Calculations on Co2 Mn1 Tl3 in P4/mmm, #123 with PBEsol yield a volume of 16.5 Å³/atom.
With SevenNet-0 (machine-learned potential), we obtain for Nb1 Sn2 in Fddd, #70 (1 GPa) a volume of 22.5 Å³/atom. In experiments on Nb1 Sn2 (Fddd) at ambient pressure, the volume is 22.12 Å³/atom (diffraction).